DFT results

* In3La [Pm-3m, No. 221]: the RPA on formation and cohesion (on PBEsol's orbitals) (remark: from fcc In) formation energy in the random phase approximation -0.54 eV per atom [experiment: formation enthalpy -209 kJ/mol (AuCu3 type, 298 K, calorimetry)]
* ordered Zr0.5Ti0.5B2 [Immm, No. 71]: the RPA on formation and cohesion (on PBEsol's orbitals) (remark: from hcp Zr and hcp Ti) formation energy in the random phase approximation -1.02 eV per atom
* BGa2H12Li3 [P1, No. 1]: the RPA on formation and cohesion (on PBEsol's orbitals) formation energy in the random phase approximation -0.18 eV per atom, cohesive energy E_coh from ACFDT-RPA 2.59 eV per atom
* hexagonal Pd2Ge [P-62m]: the RPA on formation and cohesion (on PBEsol's orbitals) formation energy in the random phase approximation -0.56 eV per atom, cohesive energy E_coh from ACFDT-RPA 4.14 eV per atom
* La2PtSi2 [Cm]: the RPA on formation and cohesion (on PBEsol's orbitals) formation energy in the random phase approximation -0.94 eV per atom
* BaGaSn [P3m1, No. 156]: the RPA on formation and cohesion (on PBEsol's orbitals) (remark: from white Sn) formation energy in the random phase approximation -0.65 eV per atom
* C3Sc4 [I-43d, No. 220]: the RPA on formation and cohesion (on PBEsol's orbitals) formation energy in the random phase approximation -0.65 eV per atom, cohesive energy E_coh from ACFDT-RPA 5.70 eV per atom
* AlGe2Y2 [Immm, No. 71]: the RPA on formation and cohesion (on PBEsol's orbitals) formation energy in the random phase approximation -0.83 eV per atom, cohesive energy E_coh from ACFDT-RPA 4.54 eV per atom
* Al2BaTe4 [Ama2, No. 40]: the RPA on formation and cohesion (on PBEsol's orbitals) formation energy in the random phase approximation -1.08 eV per atom, cohesive energy E_coh from ACFDT-RPA 3.47 eV per atom
* CaF2-type NiSi2: the RPA on formation and cohesion (on PBEsol's orbitals) formation energy in the random phase approximation -0.25 eV per atom [experiment: formation enthalpy -94.2 kJ/mol (298 K)]
* Be3Nb [R-3m, No. 166]: the RPA on formation and cohesion (on PBEsol's orbitals) formation energy in the random phase approximation -0.24 eV per atom
* BLi3N2 [P42/mnm, No. 136]: the RPA on formation and cohesion (on PBEsol's orbitals) formation energy in the random phase approximation -0.90 eV per atom, cohesive energy E_coh from ACFDT-RPA 4.16 eV per atom [experiment: formation enthalpy -534.5 kJ/mol (high-temperature oxide melt drop solution calorimetry)]
* YIrSn [P-62m]: the RPA on formation and cohesion (on PBEsol's orbitals) (remark: from white Sn) formation energy in the random phase approximation -0.94 eV per atom
* hexagonal Ni2Si: the RPA on formation and cohesion (on PBEsol's orbitals) formation energy in the random phase approximation -0.41 eV per atom [experiment: Ni2Si (anti-PbCl2 type, low-temperature form, Pnma): formation enthalpy -132 kJ/mol (298 K)]
* AgC2Cs [P4/mmm, No. 123]: the RPA on formation and cohesion (on PBEsol's orbitals) formation energy in the random phase approximation 0.27 eV per atom, cohesive energy E_coh from ACFDT-RPA 4.05 eV per atom
* Cu3Au-type InMg3: the RPA on formation and cohesion (on PBEsol's orbitals) (remark: from fcc In) formation energy in the random phase approximation -0.09 eV per atom